Calculated properties

| compound | symmetry | system | method | result | experiment |
|---|---|---|---|---|---|
| cubic LaNiO3 | - | - | AM05+U | atomic volume 10.6 Å^3/atom | LaNiO3 (R-3c): volume 11.25 Å³/atom (diffraction) |
| PuSe2 | P4/nmm | +1% (001) biaxial strain | DFT (r2SCAN) | magnetic moment 1.63 μB per atom | - |
| Ni3Au6Sn2Bi | P3m1 | - | DFT (PBEsol) | electronic DOS in a window of about ±0.4 eV centered on the Fermi energy 0.515 states/eV per atom | - |
| RbAg2AuSe2 | C2/m | - | DFT (PBEsol) | atomic volume 29.2 Å^3/atom | - |
| K2RuF6 | P-3m1 | - | CHGNet 0.3.0 (machine-learned potential) | bulk modulus B0 20 GPa | - |
| C6H16O4P2 | P-1 | - | HSE06+D3 | effective mass of electrons 1.07 m₀ | - |
| Au7In2Ga2 | C2/m | - | DFT (LDA) | electronic DOS in a window of about ±0.4 eV centered on the Fermi energy 0.279 states/eV per atom | - |
| Fe3CoPdNi | P3m1 | - | EAM (force field) | bulk modulus B0 171 GPa | - |
| ZrRuSi | Imm2 | - | LAK | electronic DOS in a window of about ±0.2 eV centered on the Fermi energy 0.827 states/eV per atom | - |
| TaMnIrNi | Pmmm | - | PBEsol+DMFT | maximum PM-phase persistent d-shell moment 1.681 μ_B; largest instantaneous d-electron local moment 2.487 μ_B; quasi-particle mass in units of the bare band mass 3.138 | - |
| HfPdBi | P-62m | - | DFT (PBEsol) | atomic volume 20.4 Å^3/atom | - |
| CaCoSb2 | P4/nmm | pressurized to 8 GPa | hybrid DFT (HSE06) | electronic DOS in a window of about ±0.2 eV centered on the Fermi energy 0.251 states/eV per atom; spin polarization near the Fermi level 29.15 %; maximum local spin moment 1.752 μ_B | - |